Calculated properties

At the MACE-MPA-0 (machine-learned potential) level, ordered Ga0.5Sc0.5N (P3m1, trigonal) shows an average volume per atom of 13 A^3/atom. At the rigid-ion Morse (force field) level, TiZr2O6 (Immm) (at 10 GPa) shows an average volume per atom of 10 A^3/atom. According to rigid-ion Morse (force field), CaSnO3 (R3m) has an average volume per atom of 13 A^3/atom. As measured, CaSnO3 (Pm-3m) has a volume of 10.97 Å³/atom (diffraction). According to PBEsol, CuGaSe2 (P4/mmm) (+1.5% uniaxial strain along [001]) has an average volume per atom of 18 A^3/atom. When unstrained CuGaSe2 (I-42d) is measured, the volume is 21.76 Å³/atom (293 K, diffraction). According to PBEsol, inverse perovskite Sc3InN has an average volume per atom of 17 A^3/atom. As measured, Sc3InN (Pm-3m) has a volume of 17.60 Å³/atom (diffraction). At the r2SCAN+rVV10 level, bismuth dioxide (Fm-3m, cubic) shows an average volume per atom of 13 A^3/atom. When BiO2 (P21/m) is measured, the volume is 23.80 Å³/atom (298 K, diffraction). According to PBEsol, PtRhCu2 (C2/m) has an average volume per atom of 13 A^3/atom. At the r2SCAN level, SiO2 (Fd-3m) shows an average volume per atom of 17 A^3/atom. In the lab, it shows a volume of 15.04 Å³/atom (diffraction). According to PET-MAD-S 1.6 (machine-learned potential), layered hexagonal aluminum nitride has an average volume per atom of 10 A^3/atom. In the lab, AlN (P63mc) shows a volume of 10.43 Å³/atom (diffraction). At the rev-vdW-DF2 level, GeBi2STe3 (R3m) shows an average volume per atom of 30 A^3/atom. At the LDA level, wurtzite SiGe (P63mc) shows an average volume per atom of 21 A^3/atom. According to r2SCAN+D3(BJ), B1 gadolinium arsenide has an average volume per atom of 25 A^3/atom. Experiment gives it a volume of 25.08 Å³/atom (diffraction). According to PET-OMat-S+D3(BJ) (machine-learned potential), BaPbTi2O6 (Amm2, orthorhombic) has an average volume per atom of 13 A^3/atom. According to PET-MAD-S 1.6 (machine-learned potential), Nb2CN (P4/nmm, tetragonal) has an average volume per atom of 11 A^3/atom. According to PET-OMAD-S (machine-learned potential), Li2HfO3 (C2/m) (+2% biaxial strain in the (001) plane) has an average volume per atom of 11 A^3/atom. According to EAM (force field), AgPt (P-6m2, hexagonal) has an average volume per atom of 15 A^3/atom. At the LAK level, RuCoNi2Si8 (R3m, rhombohedral) (at 6 GPa) shows an average volume per atom of 13 A^3/atom. According to PBEsol, antiperovskite Sc3BPb has an average volume per atom of 20 A^3/atom. When Sc3BPb (Pm-3m) is measured, the volume is 19.75 Å³/atom (diffraction). At the SevenNet-0 (machine-learned potential) level, WMo2Si6 (C222) shows an average volume per atom of 14 A^3/atom. At the CHGNet 0.3.0 (machine-learned potential) level, RbHgF3 (Pm-3m) (+3% biaxial strain in the (001) plane) shows an average volume per atom of 20 A^3/atom. Experiment gives unstrained RbHgF3 (Pm-3m) a volume of 17.86 Å³/atom (diffraction). At the AM05 level, carbon dioxide (P6_222, hexagonal) (at 3 GPa) shows an average volume per atom of 8 A^3/atom. In experiments on CO2 (Pa-3) at ambient pressure, the volume is 14.82 Å³/atom (150 K, diffraction). According to PET-MAD-S 1.6+D3(BJ) (machine-learned potential), SiS2 (P42/nmc) has an average volume per atom of 21 A^3/atom. Experimentally, SiS2 (I-42d) has a volume of 21.34 Å³/atom (diffraction). At the PET-OMat-S+D3(BJ) (machine-learned potential) level, tantalum pentoxide (Cmmm, orthorhombic) (+3% uniaxial strain along [001]) shows an average volume per atom of 14 A^3/atom. Experiment gives unstrained Ta2O5 (Pmmm) a volume of 12.73 Å³/atom (diffraction). According to PBE, rhombohedral bismuth ferrite (R3c, rhombohedral) has an average volume per atom of 13 A^3/atom. Measurements on it find a volume of 12.46 Å³/atom (298 K, diffraction).